| formula | space group | system | functional | remark | result | experiment |
|---|---|---|---|---|---|---|
| cubic BiSe | Fm-3m | - | PET-OMat-S (machine-learned potential) | - | volume 29 Å³/atom | volume = 26.87 Å³/atom (diffraction) |
| monoclinic GeSiN₂O | Cm | -1.5% (100) biaxial strain | r²SCAN | - | mean electron effective mass 0.41 m_e | - |
| Ti2PdCu | Pmm2 | - | MACE-MPA-0 (machine-learned potential) | - | bulk modulus 135 GPa | - |
| Sb2InP3 | P-6m2 | - | GGA-PBE | - | density 4.602 g/cm³; mean distance to the nearest neighbour 2.688 Å; lattice constant a 4.656 Å; lattice constant c 8.674 Å; mean distance from the In site to its 5 nearest neighbours 2.720 Å | - |
| orthorhombic ordered Ga₀.₅Al₀.₅Sb₀.₂₅As₀.₇₅ | Amm2 | - | PW91+SOC | - | computed band gap 0.3 eV | - |
| orthorhombic GaInNSb | Pmm2 | - | GGA-PBEsol | doubtful: the pseudopotential, basis or grid may have caused an error; without LO-TO splitting | highest zone-center phonon frequency 529 cm-1 | - |
| monoclinic GaAuS₂ | C2/m | - | GGA-PBEsol | - | computed band gap 0.0 eV | - |
| monoclinic SnTiMg₄O₈ | P2/m | - | MACE-MPA-0+D3(BJ) (machine-learned potential) | - | lowest optical phonon at the zone centre (negative if imaginary) -88.75 cm⁻¹ | - |
| rhombohedral BiPFe₂O₆ | R3m | FM | r²SCAN | - | density of states within about 0.2 eV of the Fermi level 0.339 states/eV per atom; spin polarisation near the Fermi level -100 %; largest spin moment on one atom 3.822 μB | - |
| rhombohedral Sr₂SiCO₆ | R32 | +2% (0001) biaxial strain | PET-OMat-S (machine-learned potential) | - | lowest optical phonon at the zone centre (negative if imaginary) 95.41 cm⁻¹ | - |
| trigonal RuCuAg | P3m1 | - | LAK | - | density of states within about 0.2 eV of the Fermi level 0.788 states/eV per atom; mean Fermi velocity 4.150 10⁵ m/s | - |
| InAlSb2 | R3m | - | GGA-PBEsol | - | volume 32 Å³/atom | - |
| B2 IrAl | - | at the lattice parameters of AlCu | r2SCAN+SOC | doubtful | density of states within about 0.2 eV of the Fermi level 0.201 states/eV per atom | - |
| Zr2AlC MAX phase | P63/mmc | -0.5% uniaxial strain along [0001] | r²SCAN | - | computed band gap 0.0 eV | - |
| SiMo4Ge7 | Pm | - | GGA-PBEsol | - | volume 15 Å³/atom | - |
| anti-Ruddlesden-Popper Sr4Sb2O | I4/mmm | - | PBEsol+D3 | doubtful: it includes the strain energy of another functional's geometry | formation energy -1.6 eV/atom | - |